Simulation summary

With TASK, we obtain for the (100) face of orthorhombic PbSnS2 (lead tin sulfide) (space group Pmmn) (slab thickness = 6.2 Å) a work function of 3.41 eV. Measurements on Sn0.5Pb0.5S (alloy, orthorhombic layered (SnS type), Pnma) find a work function of 4.2 eV (film, (100) face, UPS).
Calculations on a sheet of AuSb2S2 with DFT-LDA yield a work function of 4.72 eV.
With r2SCAN+rVV10, we obtain for tetragonal intermetallic MgZr4Rh5(101) surface (space group P4/mmm) (slab thickness = 12.7 Å) a work function of 3.61 eV.
Calculations on pyrite-type RhO2(110) surface (slab thickness = 6.8 Å) with r²SCAN yield a work function of 5.69 eV.
With GGA-PBEsol, we obtain for the (110) face of tetragonal LaZnSi (lanthanum zinc silicide) (space group I4_1md) (slab thickness = 4.5 Å) a work function of 3.18 eV.
With mBEEF, we obtain for the (11-20) surface of MgScS2 (space group R-3m) (5.4 Å film) a work function of 3.06 eV.
With r²SCAN, we obtain for the (010) surface of YPt2In (space group P21/m) (4.4 Å film) a work function of 3.78 eV.
Calculations on the (10-10) surface of YbCuBi (space group P63mc) (15.9 Å film) with rev-vdW-DF2 yield a work function of 4.23 eV.